[HSE06+D3(BJ)] cinnabar (mercury sulfide) (#154), +1.6% (11-20) biaxial strain (remark: without LO-TO splitting): maximum zone-center phonon frequency (no LO-TO splitting) = 353 cm-1; vs observed: unstrained HgS (cinnabar, P3121): highest zone-centre phonon = 347.6 cm⁻¹ (powder, Raman spectroscopy)
[vdW-DF2] ZrWSe2Te2 (P3m1): volume = 29 Å3/atom
[GFN1-xTB (tight binding)] ZrMoS4 (Pmmn), +2.4% uniaxial strain along [100] (remark: doubtful: it relaxed to a cell whose proportions differ from the given one's by over 8%): lowest Γ-point phonon frequency excluding acoustic modes (imaginary reported as negative) = 24.64 cm-1
[PBEsol] KAlSe2 (#140): static dielectric constant ε0 = 8
[r2SCAN+D3(BJ)] Pt2SSe3 (Cm), at 4 GPa (remark: without LO-TO splitting): maximum zone-center phonon frequency (no LO-TO splitting) = 323 cm-1
[optB88-vdW] Sr3N2 (C2/m) (remark: doubtful: it includes the strain energy of another functional's geometry): formation energy from the elements = -0.7 eV atom⁻¹; vs observed: Sr3N2 (phase not stated): formation enthalpy = -382 kJ/mol
[rSCAN] MgYAuGa (#216): volume = 20 Å3/atom
[PBEsol] LaTaNbIr2 (#119) (remark: without LO-TO splitting): maximum zone-center phonon frequency (no LO-TO splitting) = 228 cm-1